First-principles data

AuAg3In4 in P3m1, uniaxial strain ∥ [0001]: +2.4%, transverse dimensions constant | RPBE | density of states within about 0.2 eV of the Fermi level 0.307 states/eV per atom
Al3AsSb2 in P3m1, (10-10) in-plane biaxial strain of -3%, no out-of-plane cell relaxation | PET-OMAD-S (machine-learned potential) | energy relative to the unstrained cell 21.36 meV/atom | mean in-plane stress, positive in tension -4.497 GPa
GeTeO4 in Cmmm | DFT-PBEsol | formation energy -1.16 eV per atom
CdI2, ultrathin sheet | HSE06@PBE | ionization potential 7.00 eV
AgMnVF6 in C2 | PBE+U | volume 14.8 Å³ per atom
Cu2CoSnSe4 in C2, +3% (001) biaxial strain | DFT (LDA) | largest spin moment on one atom 1.893 μB
IrPtCu in P3m1 | DFT-PBE | density of states within about 0.2 eV of the Fermi level 1.291 states/eV per atom | mean Fermi velocity 3.399 10⁵ m/s
Sr3ZrSn2O9 in P-3m1 | SevenNet-0 (machine-learned potential) | volume 14.2 Å³ per atom
Nb3Cr2N5 in C2/m | PET-OMat-S (machine-learned potential) | formation energy -0.73 eV per atom
cubic SrTiO3 in Pm-3m | DFT-PBE | volume 12.3 Å³ per atom [experiment: volume 11.91 Å³/atom (diffraction)]
Mg3Ag4In in R-3m, -0.5% (0001) biaxial strain | vdW-DF2 | volume 20.4 Å³ per atom
WMoTe4, ultrathin sheet, in-plane εxx = εyy = +1% | DFT-PBEsol | mean distance to the nearest neighbour 2.720 Å | height between the outermost atoms 3.595 Å | shortest distance from W to its first shell of neighbours 2.722 Å | longest distance from W to its first shell of neighbours 2.725 Å
WMoS4 in P-6m2, (0001) in-plane biaxial strain of +2.4%, no out-of-plane cell relaxation | DFT-r2SCAN | hole mass (harmonic mean over directions) 0.592 m_e
BiNb2AsS4 in P-3m1 | revPBE (remark: doubtful: it includes the strain energy of another functional's geometry) | formation energy -0.66 eV per atom
Al3PAs2 in I-4m2 | PET-OMat-S (machine-learned potential) | formation energy -0.52 eV per atom
Bi3Sb2Te5 in R-3m | DFT-PBEsol | volume 31.1 Å³ per atom